VCu3 in Fm-3m by MS-PBEl -> volume 11.9 Å³/atom
tetragonal ScAlN2 in #115 by LC-ωPBE -> theoretical band gap 8.50 eV
L12 FePt3 in #221, +1.5% uniaxial strain along [110] by mBEEF (remark: not the ground state) -> volume 14.2 Å³/atom [lab value: unstrained FePt3 (Pm-3m): volume = 14.42 Å³/atom (diffraction)]
rhombohedral BaCuZn2 in #166 by HISS+SOC -> theoretical band gap 0.00 eV
spinel CdGa2O4 in #227 by HSE06+BSE -> refractive index at 589 nm with excitons 2.088
trigonal Sc3N2 in #164 by LDA -> volume 13.4 Å³/atom
monoclinic Ba2CaWO6 in #12 by HSE -> formation energy -2.85 eV/atom
triclinic Mg2Ag4Si2Se5S3 in #1 by r²SCAN -> hole mass (harmonic mean over directions) 0.694 m_e, shear modulus (Hill average) 15.42 GPa, Young's modulus (Hill average) 42.18 GPa, highest zone-centre vibration of the computed cell 502.3 cm⁻¹, energy of mixing from MgAg2SiSe4 and MgAg2SiS4 in the Pmn21 structure 6.472 meV/atom, Poisson's ratio (Hill average) 0.368
In3GaPAs3 in Amm2 by LDA -> volume 25.6 Å³/atom
trigonal Tl2Se in #164 by optB86b-vdW -> volume 32.1 Å³/atom
monoclinic K2LiF3 in #15 by HSE -> formation energy -2.77 eV/atom
orthorhombic Ti2PtAl5 in #65 by r²SCAN -> resistivity at 300 K 15.1 μΩ cm
hexagonal TiCoGe in #194 by r²SCAN (remark: doubtful: a missing or small moment may come from starting with too little spin, or none; without LO-TO splitting) -> highest zone-center phonon 353 cm-1
orthorhombic BeGePAs in #24 by r²SCAN -> formation energy -0.29 eV/atom
orthorhombic Cu2HgPbSe2Te2 in #42 by r²SCAN -> density 6.954 g/cm³, mean distance to the nearest neighbour 2.543 Å, lattice constant a 8.602 Å, lattice constant b 8.661 Å, lattice constant c 12.15 Å, mean distance from the Pb site to its 4 nearest neighbours 2.834 Å
orthorhombic Cu2SnTe3 in #44, -1.6% biaxial strain in the (001) plane by PET-MAD-S 1.6 (machine-learned potential) -> lowest optical phonon at the zone centre (negative if imaginary) 46.82 cm⁻¹